SrZn2O3 in Immm
functional: LDA
volume: 11.8 Å^3/atom

CaSnO2S in No. 99
functional: SevenNet-l3i5 (machine-learned potential)
volume: 17.6 Å^3/atom

SrInSnH in No. 156
functional: PBEsol
calculated E_g: 0.36 eV

ordered Ta0.5Nb1.5Au3 in No. 38
functional: HSE06
mean density of states in a window of roughly ±0.4 eV centred on E_F: 0.548 states/eV per atom
energy of mixing ΔE_mix (reference states: Nb2Au3 and Ta2Au3, both in space group I4/mmm): -2.878 meV/atom

Nb5Mo in No. 65, -3.6% uniaxial strain along [010], other dimensions held
functional: PBEsol
frequency of the lowest Γ-point optical mode (negative values denote imaginary frequencies): 127.9 1/cm

CBrN in Pmmn, at 6 GPa
functional: HSE06+D3
frequency of the lowest Γ-point optical mode (negative values denote imaginary frequencies): 83.54 1/cm

Cu3AsSe4 in I-42m, +4.5% shear strain between [110] and [001]
functional: HSE06
remark: doubtful
calculated minimum direct band gap: 0.340 eV
expt.: unstrained Cu3AsSe4 (I-42m): band gap 0.88 eV (298 K)

ZrMoCN in No. 157
functional: LDA
remark: doubtful: it includes the strain energy of another functional's geometry
ΔE_f: -0.82 eV/atom

SrIrAs in No. 194
functional: HSE12s
remark: without LO-TO splitting
highest Γ-point phonon frequency: 240 1/cm

LuScGe2 in No. 38
functional: PBEsol
mean density of states in a window of roughly ±0.2 eV centred on E_F: 0.469 states/eV per atom
average Fermi velocity: 4.867 10⁵ m/s
Voigt–Reuss–Hill shear modulus: 60.55 GPa
Hill Young's modulus E_H: 149.9 GPa
polarization-averaged intraband plasma energy: 3.987 eV
bulk resistivity × MFP, directional mean: 16.14 10⁻¹⁶ Ω m²

CuAu-ordered CuInS2
functional: r²SCAN
remark: without LO-TO splitting
highest Γ-point phonon frequency: 306 1/cm
expt.: CuInS2 (I-42d): highest zone-centre phonon 328 cm⁻¹ (infrared spectroscopy)

PdGe in P213
functional: LDA
mean density of states in a window of roughly ±0.2 eV centred on E_F: 0.317 states/eV per atom

Sc6YInO12 in No. 148
functional: MACE-MPA-0 (machine-learned potential)
frequency of the lowest Γ-point optical mode (negative values denote imaginary frequencies): 108.0 1/cm

Pb2ZrNbO6 in No. 160
functional: PBEsol
frequency of the lowest Γ-point optical mode (negative values denote imaginary frequencies): -78.03 1/cm

2H-CuAlO2 in No. 194
functional: LDA
remark: doubtful
m_h* (harmonic average over directions): 4.826 mₑ
expt.: CuAlO2 (delafossite 3R, R-3m): hole mass 0.6 m_e (single crystal, in the basal plane, 300 K, ARPES)

ZrTi2Si6 in No. 21
functional: PET-MAD-S 1.6 (machine-learned potential)
volume: 14.9 Å^3/atom

TiNb2RuN2 in No. 44, on the lattice of TiMo2RuN2
functional: r²SCAN+SOC
mean density of states in a window of roughly ±0.2 eV centred on E_F: 0.435 states/eV per atom

Hf2S in No. 194, +1.2% biaxial strain in the (10-10) plane
functional: r²SCAN
volume: 19.6 Å^3/atom

Ra3Sr3Te2O4 in No. 2
functional: optB86b-vdW
remark: doubtful: it includes the strain energy of another functional's geometry
ΔE_f: -2.30 eV/atom

Hg2ZnSeTe2 in No. 44, -3.6% uniaxial strain along [100]
functional: r²SCAN+D3(BJ)+SOC
strain energy per atom: 6.131 meV/atom
uniaxial tensile stress (negative in compression): -1.818 GPa

LiAl2S3I in Cm
functional: optB88-vdW
remark: doubtful
m_h* (harmonic average over directions): 0.738 mₑ

orthorhombic LaTaO4, -2.4% biaxial strain in the (010) plane
functional: r²SCAN
strain energy per atom: 20.25 meV/atom
avg. in-plane stress (+ = tension): -10.14 GPa

MnPd2Pb in No. 225, +1.2% biaxial strain in the (001) plane
functional: r²SCAN
mean density of states in a window of roughly ±0.2 eV centred on E_F: 0.442 states/eV per atom
average Fermi velocity: 7.219 10⁵ m/s
spin polarization near the Fermi level: 1.20 %
largest on-site spin moment: 4.379 Bohr magnetons
strain energy per atom: 0.055 meV/atom
avg. in-plane stress (+ = tension): 0.334 GPa

TiNbCoSi2 in No. 119, at 7.5 GPa
functional: r²SCAN
cell length a: 3.659 Å
c-axis lattice parameter: 10.89 Å
volumetric mass density: 5.830 g/cm³
average nearest-neighbor distance: 2.426 Å
minimum first-shell distance around Nb: 2.439 Å
first-shell Nb bond distance (max.): 2.587 Å